cubic PdSe2 by MACE-MPA-0 (machine-learned potential) -> V/N 20.4 Å³ per atom; vs experiment: PdSe2 (Pbca): volume 21.20 Å³/atom (diffraction)
tantalum niobium tungsten silicide TaNbWSi6 [Fmm2, no. 42] by GGA-PBEsol -> V/N 14.1 Å³ per atom
Hf2Te3Se3 [Pm] by rVV10 -> V/N 27.3 Å³ per atom
GaAgTeSe [I212121, no. 24] by AM05 -> V/N 28.0 Å³ per atom